Volume, by material and method

### CsVI3 (P63/mmc)
| source | value | notes |
|---|---|---|
| HSE06+D3 | 36.67 Å³/atom | calculated |
| GGA-PBEsol | 37.65 Å³/atom | calculated |
| r²SCAN | 40.08 Å³/atom | calculated |
| GGA-PBE | 40.85 Å³/atom | calculated |
| r2SCAN+rVV10 | 38.06 Å³/atom | calculated |
| experiment | 38.72 Å³/atom | diffraction |

### Li2In2GeS6 (Cc)
| source | value | notes |
|---|---|---|
| HSE | 23.16 Å³/atom | calculated |
| PBE0 | 23.09 Å³/atom | calculated |
| rev-vdW-DF2 | 22.61 Å³/atom | calculated |
| GGA-PBEsol | 22.25 Å³/atom | calculated |
| r²SCAN | 23 Å³/atom | calculated |
| experiment | 22.29 Å³/atom | 296 K, diffraction |

### Hg2OI (C2/c)
| source | value | notes |
|---|---|---|
| PBE+D3(BJ) | 25.77 Å³/atom | calculated |
| DFT-LDA | 24.24 Å³/atom | calculated |
| r²SCAN | 26.12 Å³/atom | calculated |
| GGA-PBE | 28.13 Å³/atom | calculated |
| r2SCAN+rVV10 | 25.16 Å³/atom | calculated |
| experiment | 25.21 Å³/atom | diffraction |

### C16H10Br2F4N6O2 (P-1)
| source | value | notes |
|---|---|---|
| r2SCAN+rVV10 | 10.94 Å³/atom | calculated |
| experiment | 11.88 Å³/atom | 293 K, diffraction |

### C4OS5 (Pc)
| source | value | notes |
|---|---|---|
| rVV10 | 17.91 Å³/atom | calculated |
| r2SCAN+D3(BJ) | 18.04 Å³/atom | calculated |
| PET-MAD-S 1.6+D3(BJ) (machine-learned potential) | 18.09 Å³/atom | calculated |
| HSE06+D3 | 19.52 Å³/atom | calculated |
| r2SCAN+D4 | 18.23 Å³/atom | calculated |
| experiment | 18.66 Å³/atom | 294 K, diffraction |

### C2H5CuINS (P31c)
| source | value | notes |
|---|---|---|
| r2SCAN+rVV10 | 14.2 Å³/atom | calculated |
| experiment | 14.87 Å³/atom | 296 K, diffraction |

### C18H18N8NiO2 (P-1)
| source | value | notes |
|---|---|---|
| r2SCAN+rVV10 | 9.62 Å³/atom | calculated |
| experiment | 10.50 Å³/atom | 298 K, diffraction |

### C10H12CdN4O4 (P-1)
| source | value | notes |
|---|---|---|
| r2SCAN+rVV10 | 10.11 Å³/atom | calculated |
| experiment | 10.88 Å³/atom | 298 K, diffraction |

### RbCeTe2 (R-3m)
| source | value | notes |
|---|---|---|
| GGA-PBE | 41.01 Å³/atom | calculated |
| PET-OMat-S (machine-learned potential) | 41.09 Å³/atom | calculated |
| GGA-PBEsol | 38.44 Å³/atom | calculated |
| r2SCAN+rVV10 | 39.74 Å³/atom | calculated |
| r²SCAN | 40.71 Å³/atom | calculated |
| experiment | 39.57 Å³/atom | diffraction |

### C9H7IN2O (P-1)
| source | value | notes |
|---|---|---|
| r2SCAN+rVV10 | 11.41 Å³/atom | calculated |
| experiment | 12.28 Å³/atom | 293 K, diffraction |
| experiment | 11.91 Å³/atom | 120 K, diffraction |

### C12H14Cl4N2Pt (P-1)
| source | value | notes |
|---|---|---|
| r2SCAN+rVV10 | 10.76 Å³/atom | calculated |
| experiment | 11.15 Å³/atom | 173 K, diffraction |

### NaNbO3 (Pm-3m)
| source | value | notes |
|---|---|---|
| DFT-LDA | 12 Å³/atom | calculated |
| GGA-PBE | 12.55 Å³/atom | calculated |
| HSE | 12.14 Å³/atom | calculated |
| BLYP | 12.92 Å³/atom | calculated |
| r²SCAN | 12.3 Å³/atom | calculated |
| experiment | 12.24 Å³/atom | diffraction |

### RbBe4(BO3)3 (Pnma)
| source | value | notes |
|---|---|---|
| r²SCAN | 10.42 Å³/atom | calculated |
| experiment | 10.44 Å³/atom | 295 K, diffraction |

### gamma-Na2B4O7 (P-1)
| source | value | notes |
|---|---|---|
| r²SCAN | 10.12 Å³/atom | calculated |
| experiment | 10.14 Å³/atom | 298 K, diffraction |

### matlockite-type CaHBr
| source | value | notes |
|---|---|---|
| GGA-PBE | 22.23 Å³/atom | calculated |
| r²SCAN | 20.17 Å³/atom | calculated |
| rev-vdW-DF2 | 19.3 Å³/atom | calculated |
| DFT-LDA | 17.62 Å³/atom | calculated |
| PET-OMAD-S+D3(BJ) (machine-learned potential) | 17.49 Å³/atom | calculated |
| experiment | 19.62 Å³/atom | diffraction |

### Yb2Co12P7 (P-6)
| source | value | notes |
|---|---|---|
| r²SCAN | 11.72 Å³/atom | calculated |
| experiment | 12.04 Å³/atom | diffraction |